Calculated properties

At the LDA level, rhombohedral rubidium hexafluorobromate(V) (space group R$\bar{3}$m) shows an average volume per atom of 15.2 Å³ per atom. According to SevenNet-0 (machine-learned potential), monoclinic VSn$_{3}$S$_{5}$Se$_{3}$ (space group Cm) has a Voigt–Reuss–Hill shear modulus of 14.83 GPa, a Young's modulus (Voigt–Reuss–Hill average) of 38.27 GPa, a ν$_{H}$ of 0.290, a longitudinal sound velocity v$_{l}$ (polycrystalline) of 3.327 km/s, a S-wave velocity of the polycrystalline material of 1.809 km/s and a Debye temperature (elastic) of 206.7 K. According to r²SCAN+D3(BJ), C4H6N6O3 (space group C2/c) (-1.2% biaxial strain in the (001) plane) (remark: doubtful) has an orientationally averaged effective hole mass (harmonic average) of 4.268 m_0. According to PBEsol, orthorhombic Gd2 Mn4 Sn4 Y1 (space group No. 71) (remark: not the ground state) has a heat of formation of -0.29 eV/atom. According to AM05, tetragonal ZrNi$_{2}$Si$_{5}$ (space group I4/mmm) (remark: doubtful: it includes the strain energy of another functional's geometry) has a heat of formation of -0.36 eV/atom. At the r²SCAN level, Sb4Ta2O11 (space group P-1) (+3% biaxial strain in the (001) plane, other dimensions held) shows a computed band-gap energy of 3.14 eV. According to PBEsol+DMFT, orthorhombic nickel monoxide (space group Pca2$_{1}$) (at the lattice parameters of SnO) has a highest long-lived on-site d-electron moment in the paramagnetic (PM) phase of 1.839 μB and a largest instantaneous d-shell magnetic moment of 1.893 μB. At the r²SCAN level, KRhGeS4 (space group Imma) shows a median optical excitation energy of 3.480 eV. At the LDA level, MgMnCl4 (space group P2/m) shows a net spin moment of 0.83 Bohr magnetons per atom. As measured, unstrained Cu2GeSe3 (Cc) has a volume of 21.48 Å³/atom (293 K, diffraction). According to PBEsol, orthorhombic Cu2GeSe3 (space group Imm2) (+2.25% uniaxial strain along [010]) has an average volume per atom of 21.5 Å³ per atom. At the AM05 level, orthorhombic Fe$_{3}$Pd (space group Pmmn) shows a density of states within about 0.2 eV of the Fermi energy of 1.127 states/eV per atom, a spin polarization ratio near the Fermi energy of -73.81 % and a largest atomic spin magnetic moment of 2.821 μB. At the r²SCAN level, Tl2YBiS4 (space group P2/m) shows an average distance from the Tl site to its 6 nearest neighbors of 3.229 angstrom. According to AM05, tetragonal HZO (space group P$\bar{4}$m2) (ε$_{biax}$ = +1.2% in the (001) plane) (remark: doubtful) has an orientationally averaged effective hole mass (harmonic average) of 1.487 m_0. At the PBEsol+SOC level, Co3Al3Si (space group R-3m) shows a net spin moment of 0.10 Bohr magnetons per atom. At the LDA level, In2PbZrO6 (space group R3) (on the lattice of Sc2PbZrO6) shows a computed band-gap energy of 2.47 eV. According to r²SCAN, rhombohedral MnPtTe (space group R3m) ([1$\bar{1}$00] axis strained uniaxially by -0.5%) has a net spin moment of 0.00 Bohr magnetons per atom. At the rVV10 level, triclinic C$_{6}$H$_{8}$B$_{2}$Te$_{4}$ (space group P$\bar{1}$) shows an orientationally averaged effective hole mass (harmonic average) of 1.121 m_0. According to SevenNet-0 (machine-learned potential), Cd5Zn2Se7 (space group R3m) (+0.5% biaxial strain in the (0001) plane) has an average volume per atom of 28.3 Å³ per atom. According to optB88-vdW, orthorhombic Nb$_{2}$MoAs$_{6}$ (space group C222) (remark: doubtful: it includes the strain energy of another functional's geometry) has a heat of formation of -0.07 eV/atom. At the PBEsol level, tetragonal CoCu$_{5}$ (space group P4/mmm) shows a density of states within about 0.2 eV of the Fermi energy of 0.612 states/eV per atom, a spin polarization ratio near the Fermi energy of -50.00 %, a largest atomic spin magnetic moment of 1.614 μB and an orbital magnetic moment of the most magnetic element of 0.093 μB. At the PBEsol level, tetragonal Ta$_{4}$MoIr$_{3}$ (space group I4/mmm) (at the lattice parameters of Zr$_{4}$MoIr$_{3}$) (remark: doubtful: a control may not isolate what it is meant to, or may not be quite as described) shows a density of states within about 0.2 eV of the Fermi energy of 1.187 states/eV per atom. According to PBEsol, rhombohedral Zr$_{2}$WTi$_{2}$C$_{5}$ (space group R$\bar{3}$m) (16 GPa) has a density of states within about 0.4 eV of the Fermi energy of 0.250 states/eV per atom. At the r²SCAN level, trigonal PtNi$_{2}$ (space group P$\bar{3}$m1) shows a net spin moment of 0.58 Bohr magnetons per atom. According to GAM, rhombohedral In$_{7}$PBi$_{4}$Sb$_{2}$ (space group R3m) has a density of states within about 0.4 eV of the Fermi energy of 0.107 states/eV per atom. According to PET-OMat-S (machine-learned potential), tetragonal LaTi$_{2}$BiO$_{6}$ (space group I4mm) (remark: without LO-TO splitting) has a maximum zone-center phonon frequency (no LO-TO splitting) of 802 cm^-1. According to LDA, cubic Ge$_{5}$C$_{3}$ (space group P$\bar{4}$3m) has a lowest q = 0 optical phonon frequency ν$_{opt}$ (minus sign if imaginary) of 138.2 cm^-1. According to r²SCAN+D3(BJ), triclinic C$_{6}$H$_{8}$I$_{4}$Hg$_{2}$N$_{2}$ (space group P$\bar{1}$) (4 GPa) has an average volume per atom of 14.5 Å³ per atom. According to GW (G0W0 from r²SCAN), trigonal TiAs$_{2}$O$_{6}$F$_{2}$ (space group P$\bar{3}$m1) has a computed band-gap energy of 4.81 eV. According to PBEsol, orthorhombic Rh$_{5}$RuAl$_{6}$ (space group Cmmm) has an average volume per atom of 13.1 Å³ per atom. According to r²SCAN, orthorhombic Pd$_{5}$Si (space group Cmmm) has a heat of formation of -0.27 eV/atom. According to r²SCAN, rhombohedral Ni$_{2}$CuAl$_{4}$ (space group R$\bar{3}$m) has a mass per unit volume of 4.625 g/cm^3, a nearest-neighbor distance averaged over all atoms of 2.406 angstrom, a lattice parameter along the a axis of 3.819 angstrom, a lattice parameter c of 24.64 angstrom and an avg. 1NN shell distance (Al site) of 2.607 angstrom. According to r²SCAN, hexagonal TiNbAlC (space group P6$_{3}$mc) has a density of states within about 0.4 eV of the Fermi energy of 0.336 states/eV per atom and a configurational energy relative to the ordered P$\bar{3}$m1 structure containing 0% unlike pairs of -19.91 meV atom⁻¹.